Computed values

When a (010)-oriented surface of Mo2C (dimolybdenum carbide) (space group Pbcn, #60) (12.1 Å film) is calculated with DFT (PBE), the ⟨dNN⟩ is 2.085 Å, the z_max − z_min of the slab's atomic positions is 10.71 Å and the separation of the closest pair of atoms is 2.026 Å. When ordered Cs0.5Na0.5F (space group R-3m, #166) is calculated with vdW-DF-cx, the electron effective mass m* is 0.44 mₑ. Experimentally, bulk TlInS2 (layered, C2/c) has a band gap of 2.28 eV (fundamental absorption edge). When TlSe-type thallium indium disulfide(100) (space group I4/mcm, #140) (11.6 Å film) is calculated with r2SCAN meta-GGA, the calculated Eg is 1.4 eV. We ran HSE06@PBE on WSTe (space group R3m, #160) and found that its calculated Eg is 0.9 eV. When the (100) surface of K2Au3 (space group Immm) (4.8 Å film) is calculated with DFT (PBEsol), the DOS near EF (about ±0.2 eV) is 0.357 states/eV per atom. We ran DFT-LDA on NiAgCu2 (space group P21/m, #11) and found that its DOS near EF (about ±0.4 eV) is 0.576 states/eV per atom. We ran r2SCAN meta-GGA on ordered TiSe0.5S0.5(11-20) (space group P-6m2, #187) (11.5 Å film) and found that its calculated Eg is 0.0 eV. We ran DFT (PBE) on NaZnSb (sodium zinc antimonide) (space group P4/nmm, #129) and found that its calculated Eg is 0.0 eV. We ran r²SCAN+D3(BJ)-ATM on an ultrathin sheet of WVS4 (space group C2/m, #12) (4 layers) and found that its cleavage energy is 0.4 J m-2. We ran DFT (PBE) on a thin (110)-oriented layer of Cs2PtBr6 (cesium hexabromoplatinate) (about 8 Å thick (on the ordered crystal's own axes), with F for the outermost Br) and found that its calculated Eg is 1.7 eV. We ran PET-OMAD-S (machine-learned potential) on GeScBiTe4 (space group I-4m2, #119) and found that its atomic volume is 31 A^3/atom. We ran r2SCAN meta-GGA on Be2ZnF6 (space group C222) and found that its avg. distance from Zn to its 4 NNs is 1.899 Å. When GeSnPCl (space group R3m, #160) is calculated with DFT (PBEsol), the DOS near EF (about ±0.2 eV) is 0.095 states/eV per atom. When Si_Ge in ilmenite-type zinc metagermanate (1 in 8) is calculated with PW91 (remark: doubtful: it includes the strain energy of another functional's geometry), the ΔE_sub is -3.1 eV. When PtCuO2 (space group Pmna, #53) is calculated with DFT (PBEsol), the DOS near EF (about ±0.2 eV) is 0.547 states/eV per atom. We ran DFT (PBE) on Vac_In^0 in chalcopyrite copper indium diselenide (space group I-42d, #122) (32-atom cell) and found that its mean outward relaxation of the nearest neighbours around the defect is -0.141 Å and its largest displacement of a host atom is 0.165 Å.